DFT results

formula & space group & system & theory & remark & result & lab value \\
\hline
Mg3SSe2 & Immm & at 10 GPa & DFT (r2SCAN) & without LO-TO splitting & ω$_{max}$(Γ) 318 cm-1 & - \\
Cu$_5$Si & R32 & - & SOGGA & - & density of electronic states g(E) within roughly 0.2 eV on either side of the Fermi level 0.280 states/eV per atom & - \\
Al$_2$B & P6$_3$/mmc & - & HSE06+D3(BJ) & - & mean atomic volume 14.8 Å³/atom & - \\
Y2Mn2CoCuGe4 & C222 & - & DFT (PBEsol) & - & transverse elastic wave velocity in the polycrystal 2.813 km/s; Debye temperature derived from elastic moduli 368.1 K & - \\
L12 Ag$_3$In & - & +1% uniaxial deformation along [111] & HISS & doubtful: the k-mesh, or the interpolation on it, may be too coarse & mean atomic volume 18.7 Å³/atom & unstrained Ag3In (Pm-3m): volume 17.79 Å³/atom (diffraction) \\
BaBS3 & P1 & - & AM05 & doubtful & harmonic mean of the directional hole effective masses 1.861 m₀ & - \\
ScZn$_6$Zr & P$\bar{6}$m2 & same cell size and shape as YZrZn$_6$ & hybrid DFT (HSE06) & - & density of electronic states g(E) within roughly 0.2 eV on either side of the Fermi level 0.383 states/eV per atom & - \\
Hf$_3$N$_4$V & Pmm2 & - & WC & - & density of electronic states g(E) within roughly 0.2 eV on either side of the Fermi level 0.462 states/eV per atom & - \\